Within r²SCAN, Ni2SnSb (P-6m2) (+2.4% biaxial strain in the (0001) plane) is found to have a DOS within ~0.2 eV of EF of 0.473 states/eV per atom, an average Fermi velocity of 6.910 10⁵ m/s, a Drude ħω_p (rms average over x, y and z) of 6.306 eV, an intraband plasma frequency ωp (E ∥ ab) of 7.001 eV, a free-carrier plasma energy in the c direction of 4.612 eV and an orientationally averaged ρλ figure of merit of 9.970 10⁻¹⁶ Ω m².
fluorite-type cobalt disilicide (-1% uniaxial strain along [111]) was studied in WC, where its DOS within ~0.2 eV of EF equals 0.341 states/eV per atom and its average Fermi velocity equals 7.489 10⁵ m/s.
Within PBEsol, Al2Ga3NSb4 (R3m) is found to have a DOS within ~0.2 eV of EF of 0.142 states/eV per atom.
Within HSE06, HfAuCu4 (F-43m) is found to have a DOS within ~0.2 eV of EF of 0.387 states/eV per atom.
scandium monogermanide (ScGe) (Cmcm) was studied in r2SCAN+SOC, where its DOS within ~0.2 eV of EF equals 0.471 states/eV per atom and its average Fermi velocity equals 4.765 10⁵ m/s.
Within r²SCAN, NiSi (Pmmn) (+4.5% shear strain between [010] and [100]) is found to have a DOS within ~0.2 eV of EF of 0.264 states/eV per atom, an average Fermi velocity of 5.897 10⁵ m/s, an elastic strain energy of 9.015 meV/atom and a shear stress component of 5.706 GPa.
Within r2SCAN+rVV10, Ni3Ba (R-3m) (+2% uniaxial strain along [0001], other dimensions held) is found to have a DOS within ~0.2 eV of EF of 0.822 states/eV per atom, an average Fermi velocity of 3.149 10⁵ m/s, an elastic strain energy of 3.114 meV/atom and a uniaxial tensile stress (negative in compression) of 2.579 GPa.
Within rev-vdW-DF2, CuAgFrPo2 (I-4m2) is found to have a DOS within ~0.2 eV of EF of 0.445 states/eV per atom.
ZnRhHf4 (P4/mmm) (+3% biaxial strain in the (001) plane, other dimensions held) was studied in WC, where its DOS within ~0.2 eV of EF equals 0.634 states/eV per atom.
HfSc2N (Immm) (+2.4% biaxial strain in the (001) plane, other dimensions held) was studied in r²SCAN, where its DOS within ~0.2 eV of EF equals 0.715 states/eV per atom, its average Fermi velocity equals 2.818 10⁵ m/s, its elastic strain energy equals 19.01 meV/atom and its mean in-plane normal stress in the tension-positive convention equals 6.795 GPa.
TaHf3N3 (R3m) (on the lattice of Hf3ZrN3) was studied in HSEsol, where its DOS within ~0.2 eV of EF equals 0.256 states/eV per atom.
Cu2RhMo (P4/mmm) was studied in SCAN, where its DOS within ~0.2 eV of EF equals 1.044 states/eV per atom and its average Fermi velocity equals 3.187 10⁵ m/s.
Within vdW-DF3-opt1, Ti2NAs (R3m) is found to have a DOS within ~0.2 eV of EF of 0.222 states/eV per atom and an average Fermi velocity of 3.648 10⁵ m/s.
platinum monoboride (PtB) (Pnma) (on the lattice of NiB) was studied in WC, where its DOS within ~0.2 eV of EF equals 0.241 states/eV per atom.
IrRuTiMg (F-43m) was studied in r2SCAN+rVV10, where its DOS within ~0.2 eV of EF equals 0.650 states/eV per atom and its average Fermi velocity equals 4.724 10⁵ m/s.
Within optB88-vdW, PbCdCu2S2Se2 (C2) is found to have a DOS within ~0.2 eV of EF of 0.259 states/eV per atom.
Ag3CaGe (P4mm) was studied in r2SCAN+D3(BJ)-ATM, where its DOS within ~0.2 eV of EF equals 0.446 states/eV per atom, its Drude ħω_p (rms average over x, y and z) equals 5.048 eV, its intraband plasma frequency ωp (E ∥ ab) equals 5.048 eV, its free-carrier plasma energy in the c direction equals 5.050 eV, its orientationally averaged ρλ figure of merit equals 14.35 10⁻¹⁶ Ω m² and its ρλ perpendicular to the c-axis equals 14.15 10⁻¹⁶ Ω m².
fcc iridium (Fm-3m) (-2.25% uniaxial strain along [111], other dimensions held) was studied in r2SCAN+D3(BJ), where its DOS within ~0.2 eV of EF equals 0.845 states/eV per atom, its average Fermi velocity equals 8.418 10⁵ m/s, its Drude ħω_p (rms average over x, y and z) equals 11.11 eV, its intraband plasma frequency ωp (E ∥ ab) equals 11.11 eV, its free-carrier plasma energy in the c direction equals 11.10 eV and its orientationally averaged ρλ figure of merit equals 3.668 10⁻¹⁶ Ω m². Experiment gives Ir (Fm-3m) a product of resistivity and mean free path of 3.8 10⁻¹⁶ Ω m² (film, 295 K, by Fuchs' model, Fuchs-Sondheimer fit of resistivity against thickness).
Within HSE06, Sc2As (P4/nmm) is found to have a DOS within ~0.2 eV of EF of 0.600 states/eV per atom, a Voigt–Reuss–Hill shear modulus of 64.42 GPa, an E_VRH of 156.3 GPa, an elastic stiffness c11 of 156.9 GPa, an elastic stiffness c12 of 55.30 GPa and an elastic stiffness c13 of 44.30 GPa.
CuPdTi (I4mm) (on the lattice of HfPdCu) was studied in PBEsol, where its DOS within ~0.2 eV of EF equals 0.649 states/eV per atom, its average Fermi velocity equals 2.780 10⁵ m/s, its Drude ħω_p (rms average over x, y and z) equals 3.418 eV, its intraband plasma frequency ωp (E ∥ ab) equals 3.538 eV, its free-carrier plasma energy in the c direction equals 3.167 eV and its orientationally averaged ρλ figure of merit equals 15.26 10⁻¹⁶ Ω m².
PdCoGe4 (R-3m) (-2% biaxial strain in the (0001) plane) was studied in vdW-DF-cx, where its DOS within ~0.2 eV of EF equals 0.371 states/eV per atom.
Within MVS, NiWSi2 (Cm) is found to have a DOS within ~0.2 eV of EF of 0.396 states/eV per atom and an average Fermi velocity of 4.155 10⁵ m/s.
CrNb3C4 (Pm-3m) (-1% biaxial strain in the (001) plane) was studied in r²SCAN, where its DOS within ~0.2 eV of EF equals 0.303 states/eV per atom, its spin polarization ratio near the Fermi energy equals 2.49 %, its maximum local spin moment equals 2.304 Bohr magnetons, its elastic strain energy equals 5.043 meV/atom and its mean in-plane normal stress in the tension-positive convention equals -7.663 GPa.
Within HSE06, RhPt3 (Cmmm) is found to have a DOS within ~0.2 eV of EF of 1.317 states/eV per atom and an average Fermi velocity of 3.875 10⁵ m/s.
Zn4Mg (I4/m) (on the lattice of MgAl4) was studied in HSE06, where its DOS within ~0.2 eV of EF equals 0.290 states/eV per atom.
SrLaAg2Ga2 (P-3m1) was studied in MS-PBEl, where its DOS within ~0.2 eV of EF equals 0.868 states/eV per atom.
Within r²SCAN, CoVGe (P63/mmc) (-2.4% biaxial strain in the (0001) plane) (remark: doubtful: the average over energy may be far from the value at the Fermi level itself, and can even change the other way) is found to have a DOS within ~0.2 eV of EF of 0.942 states/eV per atom.
Zn2Pt6N (Fm-3m) (on the lattice of Ni6Zn2N) was studied in r2SCAN-L, where its DOS within ~0.2 eV of EF equals 0.466 states/eV per atom.
Within HISS, InAu3 (Pm-3m) is found to have a DOS within ~0.2 eV of EF of 0.244 states/eV per atom and an average Fermi velocity of 15.45 10⁵ m/s.
Within PBEsol, Ti2MgB6 (P6/mmm) is found to have a DOS within ~0.2 eV of EF of 0.201 states/eV per atom, a Voigt–Reuss–Hill shear modulus of 220.4 GPa, an E_VRH of 498.0 GPa, an elastic stiffness c11 of 591.1 GPa, an elastic stiffness c12 of 74.57 GPa and an elastic stiffness c13 of 73.22 GPa.
Within EV93, Ga2Se2Te (R3m) (on the lattice of Sb2Se2Te) is found to have a DOS within ~0.2 eV of EF of 0.328 states/eV per atom.
Within r²SCAN, Be2Ta (P6/mmm) (on the lattice of Be2Zr) is found to have a DOS within ~0.2 eV of EF of 0.373 states/eV per atom, an average Fermi velocity of 5.276 10⁵ m/s, a Drude ħω_p (rms average over x, y and z) of 4.655 eV, an intraband plasma frequency ωp (E ∥ ab) of 3.683 eV, a free-carrier plasma energy in the c direction of 6.155 eV and an orientationally averaged ρλ figure of merit of 12.94 10⁻¹⁶ Ω m².